When ScCo3GeC [P6/mmm] is calculated with DFT (r2SCAN), the bulk modulus is 211 GPa.
We ran DFT (r2SCAN) on Ra4Ta4O11 [P4/mmm] and found that its bulk modulus is 166 GPa.
We ran DFT (r2SCAN) on NaCl-type strontium oxide and found that its bulk modulus is 94 GPa. In experiments on it, the bulk modulus is 89.28 GPa (298 K, isothermal).
When famatinite-type Cu3SbSe4 is calculated with DFT (r2SCAN), the bulk modulus is 65 GPa.
When chalcopyrite ZnGeSb2 [I-42d] is calculated with DFT (r2SCAN), the bulk modulus is 53 GPa.
We ran DFT (PBEsol) on BaCr2As2 [I4/mmm] and found that its bulk modulus is 66 GPa.
We ran DFT (r2SCAN) on AsSe2 [C2] and found that its bulk modulus is 13 GPa.
When ordered Sr0.5Ca0.5P [P-62m] is calculated with r²SCAN+rVV10, the bulk modulus is 54 GPa.
We ran DFT (r2SCAN) on Ba2ZnO3 [C2/c] and found that its bulk modulus is 83 GPa.
When V4Si2C [Pbam] is calculated with DFT (r2SCAN), the bulk modulus is 207 GPa.
We ran DFT (r2SCAN) on KPtBi2 [R3m] and found that its bulk modulus is 33 GPa.
We ran DFT (r2SCAN) on MnGaB [Cmcm] and found that its bulk modulus is 117 GPa.
When Sc3RuSi3 [Pnma] is calculated with DFT (r2SCAN), the bulk modulus is 127 GPa.
When DyFeAl4 [P2_1/m] is calculated with DFT (r2SCAN), the bulk modulus is 92 GPa.
When CaMg2Cu2 [C2/m] is calculated with DFT (r2SCAN), the bulk modulus is 46 GPa.
When BiScO3 [C2/c] is calculated with r²SCAN+rVV10, the bulk modulus is 103 GPa.
We ran r²SCAN+rVV10 on Rb2TeSe4 [C2/m] and found that its bulk modulus is 21 GPa.
We ran DFT (r2SCAN) on LiFe3Ni12 [P4/mmm] and found that its bulk modulus is 189 GPa.
We ran DFT (r2SCAN) on Mn5Ga8 [R3m] and found that its bulk modulus is 76 GPa.
We ran DFT (r2SCAN) on Sr2PtAgSn2 [Pmc2_1] and found that its bulk modulus is 61 GPa.
When Ti2VPt5 [Ibam] is calculated with DFT (r2SCAN), the bulk modulus is 224 GPa.
We ran r²SCAN+rVV10 on CdIn4Sb4Se [R3m] and found that its bulk modulus is 46 GPa.
We ran DFT (r2SCAN) on BaInO3 [Pm-3m] and found that its bulk modulus is 118 GPa.
We ran DFT (r2SCAN) on Na2O (sodium oxide) [Fm-3m] and found that its bulk modulus is 53 GPa. In experiments on it, the bulk modulus is 55.6 GPa (synchrotron powder X-ray diffraction in a diamond anvil cell).
We ran r²SCAN+rVV10 on ScAsTe [Pnma] and found that its bulk modulus is 77 GPa.
We ran DFT (r2SCAN) on PbMgGa2N4 [I-42m] and found that its bulk modulus is 149 GPa.
When Cu2CoTeO6 [I2_12_12_1] is calculated with r²SCAN+U, the bulk modulus is 166 GPa.
We ran DFT (r2SCAN) on Cd2Sn2Sb3N [C2] and found that its bulk modulus is 53 GPa.
When Ba4Si3Br2 [P2_1/m] is calculated with r²SCAN+rVV10, the bulk modulus is 26 GPa.
We ran r²SCAN+rVV10 on orthorhombic silicon diselenide [Ibam] and found that its bulk modulus is 15 GPa.
When LiPH2Se2 [C2/m] is calculated with DFT (r2SCAN), the bulk modulus is 10 GPa.
We ran DFT (r2SCAN) on K2S2O6 (potassium dithionate) [P321] and found that its bulk modulus is 15 GPa.